First-principles data

1. mullite-type PbAlO(BO<sub>3</sub>): SCAN theoretical E<sub>g</sub> (direct) 3.20 eV
2. spessartine (Mn<sub>3</sub>Al<sub>2</sub>Si<sub>3</sub>O<sub>12</sub>): rev-vdW-DF2 a 11.664 Å [experiment: a = 11.57 Å (cubic)]
3. C15 YAl<sub>2</sub>: vdW-DF-cx volume 20.0 Å^3/atom
4. c-In<sub>2</sub>O<sub>3</sub>: AM05 volume 13.1 Å^3/atom [experiment: volume = 12.94 Å³/atom (diffraction)]
5. Fe2As in P4/nmm: PBE+U local spin moment on Fe 3.08 μ_B [experiment: ordered moment = 1.28 μB (Cu2Sb type, for Fe, site M(I))]
6. Cu<sub>2</sub>CoSnS<sub>4</sub> (copper cobalt tin sulfide) in I-42m, #121: optB88-vdW heat of formation -0.38 eV per atom
7. PtAs2 in Pa-3: PBE0 theoretical E<sub>g</sub> (direct) 2.06 eV
8. cubic perovskite BaIrO<sub>3</sub>: optB88-vdW heat of formation -1.78 eV per atom
9. lacunar spinel AlV<sub>4</sub>S<sub>8</sub> in F-43m, #216: PBE+U theoretical E<sub>g</sub> (direct) 0.66 eV
10. K<sub>2</sub>Te (potassium telluride) in Fm-3m, #225: r2SCAN-L volume 44.7 Å^3/atom [experiment: volume = 45.15 Å³/atom (diffraction)]
11. LaSbS2Br2 in P21/c, on the r2SCAN+rVV10 structure: PBE0 theoretical band-gap energy 3.68 eV
12. rock-salt KBr in Fm-3m: r2SCAN0 elastic modulus C<sub>33</sub> 38.9 GPa, elastic modulus C<sub>44</sub> 5.4 GPa, elastic modulus C<sub>66</sub> 5.4 GPa [experiment: C44 = 5.07 GPa (NaCl structure, single crystal, 298 K, adiabatic, ultrasonic)]
13. Fe<sub>2</sub>Mo<sub>3</sub>O<sub>8</sub> (iron molybdenum oxide) in P6<sub>3</sub>mc, #186: vdW-DF2 a 5.937 Å, lattice parameter c 10.106 Å [experiment: a = 5.78, c = 10.061 Å (hexagonal polar, 275 K, neutron powder diffraction)]
14. CsInCl<sub>3</sub> (cesium indium chloride) in I4/m, #87: PBE0 theoretical E<sub>g</sub> (direct) 3.81 eV [experiment: optical gap = 2.9 eV (charge-ordered distorted double perovskite, 300 K, optical absorbance in diamond anvil cell)]
15. orthorhombic Co<sub>2</sub>Si: PBE heat of formation -0.44 eV per atom [experiment: formation enthalpy = -123 kJ/mol (give or take 0.021, at 298 K, by Knudsen effusion mass spectrometry)]
16. A-type Pr<sub>2</sub>O<sub>3</sub>: PBEsol heat of formation -3.35 eV per atom [experiment: formation enthalpy = -1820 kJ/mol, or -3.78 eV/atom (A-type (hexagonal), 298.15 K)]